crystal, space group, case, method, remark, volume per atom [A^3/atom], measured
Ag2CdSnS4, Pm, -, OFR2, -, 24.2, -
ordered Ba0.5Sr0.5I2, R-3m, -, HSE06 hybrid DFT, -, 45.4, -
FrKCl2, R-3m, -, PET-MAD-S 1.6 (machine-learned potential), -, 38.3, -
CrSi2, Fddd, -, r2SCAN meta-GGA, -, 11.6, CrSi2 (P6422): volume = 12.02 Å³/atom (diffraction)
ordered MgSe0.125S0.125Te0.75, Pm, -, GGA-PBEsol, -, 30.8, -
LaInS2, R-3m, -, PET-MAD-S 1.6 (machine-learned potential), -, 33.8, -
stannite-type Cu2CdSiTe4, -, -, HISS+SOC, -, 28.0, -
Hf2TiS4Se2, Cm, -, r2SCAN+D3(BJ), -, 22.3, -
Ta2V3, Fmmm, 12 GPa, HSE12s, -, 14.4, -
MgHfO3, R3c, -, DFT-LDA, -, 11.0, -
rock salt PbS, -, -, DFT-LDA, -, 24.9, "volume = 25.91 Å³/atom (150 K, diffraction)"
ZnIn2O4, R3m, -, r2SCAN+D3(BJ), -, 12.9, -
MgZn2Ga3, Cmmm, -, OFR2, -, 16.2, -
Ga2Al2AsSb3, P3m1, +1% biaxial strain in the (11-20) plane, HSE06 hybrid DFT, -, 28.1, -
Zr2CO, Pmma, -, r2SCAN meta-GGA, -, 12.6, -
B2CTe, I-42d, -, SCAN, -, 11.4, -
Ga2Al5As2Sb5, R3m, uniaxial strain ε = -1.2% along [0001], PET-OMat-S (machine-learned potential), -, 28.0, -
Zr3CuZn2, P4mm, -, DFT-LDA, doubtful: it relaxed to a cell whose proportions differ from the given one's by over 8%, 16.8, -
ZnGeN2, I-42d, (001)-plane biaxial strain: +0.5%, DFT-LDA, -, 11.2, unstrained ZnGeN2 (Pna21): volume = 11.40 Å³/atom (diffraction)
PbHgS2, C2/m, -, rVV10, -, 24.6, -
B5N3As2, Imm2, -, PET-MAD-S 1.6 (machine-learned potential), -, 8.6, -
BaPbGe2O6, Fm-3m, -, SCAN, -, 11.7, -
Ge2Si, P3m1, -1.5% biaxial strain in the (0001) plane, Tersoff (force field), -, 21.2, -
Ru7Rh2, P-31m, -, MS0, -, 13.5, -
In2GaAs2Sb, P3m1, uniaxial strain ε = -1.6% along [0001], GGA-PBEsol, -, 28.2, -
GaSF, R3m, at 6 GPa, rVV10, -, 17.3, -
Cu2NiO2, P-3m1, -, HSE06 hybrid DFT, -, 10.1, -
Ca2Ga3Ge, Cm, -, r2SCAN-L, -, 21.2, -
α-oxygen (O), -, 6 GPa, HSE06+D3, -, 12.6, -
TiNi3, Fmmm, -, r2SCAN+rVV10, -, 11.3, TiNi3 (P63/mmc): volume = 11.67 Å³/atom (diffraction)
Li2TlAsI6, R-3, uniaxial strain ε = -1% along [0001], WC, -, 35.9, -
In4Se3S3, Cm, -, HSE06+D3(BJ), -, 23.3, -